When BaHfB2O6 [No. 148] is calculated with r2SCAN+rVV10, the cell volume per atom is 12.8 Å³ per atom. In experiments on BaHfB2O6 (R3c), the volume is 13.00 Å³/atom (295 K, diffraction).
We ran r²SCAN on PaTlO3 [No. 221] and found that its cell volume per atom is 16.8 Å³ per atom.
We ran r²SCAN on Ni2Lu2O7 [No. 227] and found that its cell volume per atom is 10.3 Å³ per atom.
When V3AlN [Cmcm] is calculated with r²SCAN, the cell volume per atom is 11.9 Å³ per atom.
We ran r²SCAN on GaRh2Ge2 [No. 164] and found that its cell volume per atom is 15.8 Å³ per atom.
When Ta2Se [No. 129] is calculated with PBE, the cell volume per atom is 20.3 Å³ per atom. In experiments on it, the volume is 18.67 Å³/atom (diffraction).
We ran r2SCAN+rVV10 on ZrHfCa2Sb2 [No. 115] and found that its cell volume per atom is 26.1 Å³ per atom.
When Y2Ba3O5Se [No. 25] is calculated with r²SCAN, the cell volume per atom is 20.4 Å³ per atom.
When NbHgO3 [No. 2] is calculated with r2SCAN+rVV10, the cell volume per atom is 14.9 Å³ per atom.
We ran r²SCAN on RuLaSb [No. 129] and found that its cell volume per atom is 24.7 Å³ per atom.
When LaBa2Li2P2 [No. 166] is calculated with r²SCAN, the cell volume per atom is 30.2 Å³ per atom.
When IrLaGe [No. 129] is calculated with r²SCAN, the cell volume per atom is 22.2 Å³ per atom.